Computed values

## rhombohedral GaAlAsSb [No. 160], at 3 GPa
DFT (PBE) results
calculated smallest direct gap: 0.488 eV

## tetragonal BaPbTi₂O₆ [No. 107], -0.8% biaxial strain in the (001) plane
DFT (PBEsol) results
calculated smallest direct gap: 2.034 eV

## PbGeO3 [Cm], +2% uniaxial strain along [100]
DFT-LDA results
calculated smallest direct gap: 0.718 eV

## trigonal SrZnTe₂ [No. 156], at 0.5 GPa
DFT-LDA results
calculated smallest direct gap: 0.646 eV

## monoclinic ordered Ge₁.₅Si₁.₅N₄ [No. 6], +1.6% biaxial strain in the (001) plane
HSE06@PBE results
calculated smallest direct gap: 4.778 eV

## orthorhombic SnGeHf₂O₈ [No. 35]
PBE0 results
calculated smallest direct gap: 4.740 eV

## Bi₅SbSeTe₈, two-dimensional crystal, +1% biaxial strain in its plane
revPBE+D3(BJ) results
calculated smallest direct gap: 0.986 eV

## orthorhombic ordered In₀.₅Ga₀.₅As [No. 31], on the lattice of InGaP2
PBEsol0 results
calculated smallest direct gap: 1.961 eV
measured: unstrained In0.5Ga0.5As (alloy, F-43m): band gap 0.81 eV

## monoclinic ordered Ge₀.₅Si₂.₅N₄ [No. 6], -0.75% biaxial strain in the (001) plane
HSE06@PBE results
calculated smallest direct gap: 5.654 eV

## Pb3HfTi2O9 [Cmmm]
r2SCAN meta-GGA results
calculated smallest direct gap: 2.518 eV

## orthorhombic B₃PAs₂ [No. 44], +1.6% biaxial strain in the (100) plane
HSE06@PBE results
calculated smallest direct gap: 2.517 eV

## ilmenite-type LiNbO₃ [No. 148]
DFT (PBEsol) results
calculated smallest direct gap: 3.906 eV
measured: LiNbO3 (R3c): smallest direct gap 4.0 eV (single crystal, 298 K, direct transition)

## orthorhombic Ba₂SnTiO₆ [No. 25]
HSE06 hybrid DFT results
calculated smallest direct gap: 3.979 eV

## tetragonal ordered Ge₀.₁Si₀.₉ [No. 82], on the lattice of SnSi9
GLLB-SC results
calculated smallest direct gap: 1.765 eV

## rhombohedral ordered InP₀.₆As₀.₄ [No. 160], at 6 GPa
AM05 results
calculated smallest direct gap: 0.555 eV
measured: InP0.6As0.4 (alloy, F-43m): band gap 0.93 eV (film, 4 K, photoluminescence)

## MoSeTe [P-6m2], +1.5% biaxial strain in the (0001) plane
PBE+rVV10L results
calculated smallest direct gap: 0.562 eV

## spinel MgGa₂O₄
PBE0@PBE results
calculated smallest direct gap: 5.788 eV

## LuVO4 [P21], on the lattice of LuNbO4
WC results
calculated smallest direct gap: 1.925 eV
measured: unstrained LuVO4 (I41/amd): band gap 3.87 eV (luminescence excitation spectra)

## rock-salt MgSe [No. 225]
GW (G0W0 from PBE) results
calculated smallest direct gap: 3.710 eV
measured: MgSe (zincblende, F-43m): band gap 4.0 eV

## scheelite-type HfSiO₄
HSE06@PBE results
calculated smallest direct gap: 7.027 eV

## cubic Rb₂SnCl₆ [No. 225], on the lattice of K2SnCl6
HSE06@PBE results
calculated smallest direct gap: 3.633 eV
measured: unstrained Rb2SnCl6 (Fm-3m): optical gap 4.42 eV (powder, diffuse reflectance)

## rhombohedral NaCuNb₂O₆ [No. 146]
DFT (PBEsol) results
calculated smallest direct gap: 0.888 eV

## monoclinic SnHfSiO₆ [No. 3]
r2SCAN meta-GGA results
calculated smallest direct gap: 3.918 eV

## monoclinic Zr₂TiGeO₈ [No. 8]
HSE06 hybrid DFT results
calculated smallest direct gap: 5.218 eV

## tetragonal ordered AlP₀.₅As₀.₅ [No. 115], +4.5% shear strain between [001] and [110]
PBE+D3 results
calculated smallest direct gap: 1.281 eV

## tetragonal NaCuMgTe₂ [No. 115]
DFT (PBEsol) results
calculated smallest direct gap: 1.011 eV

## HgBr [I4/mmm]
DFT-LDA results
calculated smallest direct gap: 2.433 eV

## trigonal ordered MgS₀.₅Te₀.₅ [No. 156], -1% biaxial strain in the (11-20) plane
DFT (PBE) results
calculated smallest direct gap: 1.495 eV

## SiGe [R-3m], +2% uniaxial strain along [11-20], other dimensions held
DFT (PBE) results
calculated smallest direct gap: 0.603 eV

## trigonal CdZn₅O₆ [No. 156], -1% biaxial strain in the (0001) plane
DFT-LDA results
remark: doubtful: the gap is so narrow that the bands may be crossed or inverted
calculated smallest direct gap: 0.086 eV

## Sn5Ge3O8 [P4mm], P4mm order with 50% unlike pairs
rVV10 results
calculated smallest direct gap: 1.492 eV

## tetragonal Cd₂HfSnO₆ [No. 83], on the lattice of Pb2HfSnO6
DFT (PBE) results
calculated smallest direct gap: 0.970 eV